1. V2GaB in P63/mmc, hexagonal, lattice parameters set to V2GaC values: DFT (LDA) density of states within about 0.2 eV of the Fermi level 0.331 states/eV per atom
2. lanthanum carbide in C2/c, monoclinic: HSE12s density of states within about 0.2 eV of the Fermi level 0.254 states/eV per atom
3. AuCu4Ni2 in P-1, triclinic: hybrid DFT (HSE06) (remark: without LO-TO splitting) top optical phonon 224 cm⁻¹
4. zinc diarsenide in Pa-3, cubic: SCAN+rVV10 energy of formation 0.1 eV per atom [observed: ZnAs2 (P21/c): formation enthalpy -73.61 kJ/mol (emf of a molten-salt cell)]
5. Cu2SO3 in P21/c, monoclinic, +1.6% biaxial strain parallel to (010): mBJ computed band gap 2.2 eV
6. XeF3 in P21/c, monoclinic: HSE06+D3 computed smallest direct gap 4.995 eV
7. ordered Cd0.25Zn0.75O in R-3m, rhombohedral: DFT (PBEsol) shear modulus (Hill average) 60.22 GPa, Young's modulus (Hill average) 162.1 GPa, elastic constant C11 254.9 GPa, elastic constant C12 138.2 GPa, elastic constant C13 127.0 GPa
8. As4Te3 in R-3m, rhombohedral: SevenNet-l3i5 (machine-learned potential) volume 28 Å³ per atom
9. BaMn2As2O in P4/mmm, tetragonal, ↑↑↓: DFT (r2SCAN) net moment 0.4 μB per atom
10. RbMnSb in P4/nmm, tetragonal: PBEsol+SOC (remark: not the ground state) density of states within about 0.2 eV of the Fermi level 0.719 states/eV per atom, largest spin moment on one atom 3.761 μB, largest orbital moment on one atom, in size 0.052 μB [observed: ordered moment 4.22 μB (powder, for Mn, 9.9 K, neutron diffraction)]
11. manganese(III) bromide in R-3, rhombohedral, ferromagnetic order: DFT (LDA) volume 24 Å³ per atom
12. Cu3AsS3Se in Aem2, orthorhombic: hybrid DFT (HSE06) (remark: doubtful: it includes the strain energy of another functional's geometry) energy relative to the Cm order 0.936 meV/atom
13. B2SbAs in Cm, monoclinic, Cm atomic arrangement with 44% mixed pairs: hybrid DFT (HSE06) volume 16 Å³ per atom
14. ordered VPtS3Te0.5Se0.5 in P1, triclinic, opposite spins on successive (001) layers: r2SCAN+D3(BJ) density of states within about 0.4 eV of the Fermi level 0.277 states/eV per atom, largest spin moment on one atom 0.956 μB, energy relative to the ferromagnetic start 70.32 meV per V atom
15. MgSn5O6 in P4mm, tetragonal, -2% biaxial strain parallel to (001): r2SCAN+D3(BJ) (remark: doubtful: the gap is so narrow that the bands may be inverted) mean electron mass 0.37 electron masses
16. ZrRuSb in P31m, trigonal: PET-OMat-S (machine-learned potential) shear modulus (Hill average) 54.55 GPa, Young's modulus (Hill average) 144.4 GPa, Poisson's ratio (Hill average) 0.324, longitudinal speed of sound in a polycrystal 4.826 km/s, transverse speed of sound in a polycrystal 2.464 km/s, elastic Debye temperature 306.2 K
17. AuZn5 in Cmmm, orthorhombic: DFT (PBEsol) reflectance at 589 nm 85.05 %, refractive index at 589 nm 1.293, extinction coefficient at 589 nm 5.416, extinction coefficient at 193 nm 1.851
18. NaAlSe2 in P-3m1, trigonal: DFT (LDA) mean electron mass 0.38 electron masses
19. ordered SnS1.5Se0.5 in C2/m, monoclinic, +1% biaxial strain parallel to (001): rev-vdW-DF2 (remark: doubtful) hole mass (harmonic mean over directions) 0.887 m_e
20. Ta5Cr2 in R-3m, rhombohedral, +0.75% biaxial strain parallel to (0001): DFT (PBEsol) density of states within about 0.2 eV of the Fermi level 1.075 states/eV per atom, energy relative to the unstrained cell 1.646 meV/atom, mean in-plane stress, positive in tension 2.412 GPa
21. Mg3Al2O6 in R3m, rhombohedral: LAK computed smallest direct gap 4.759 eV
22. La2NiCu in P21/m: SevenNet-0 (machine-learned potential) (remark: doubtful: it relaxed to a cell whose proportions differ from the given one's by over 8%) lowest optical phonon at the zone centre (negative if imaginary) 38.71 cm⁻¹
23. Pb2CoTeO6 in R-3, +2.4% uniaxial strain along [0001]: hybrid DFT (HSE06) lattice constant a 5.654 Å, lattice constant c 14.07 Å, density 8.912 g/cm³, mean distance to the nearest neighbour 2.074 Å, shortest distance from Te to its first shell of neighbours 1.923 Å, longest distance from Te to its first shell of neighbours 1.923 Å [observed: unstrained Pb2CoTeO6 (cubic, Fm-3m): density 8.994 g/cm³ (single crystal, X-ray density from cell); unstrained Pb2CoTeO6 (rhombohedral ordered double perovskite, R-3): a = 5.678 Å (295 K, hexagonal setting, X-ray powder diffraction)]
24. Pt2Co5Ni3 in P3m1, trigonal, at a pressure of 10 GPa: BEEF-vdW volume 12 Å³ per atom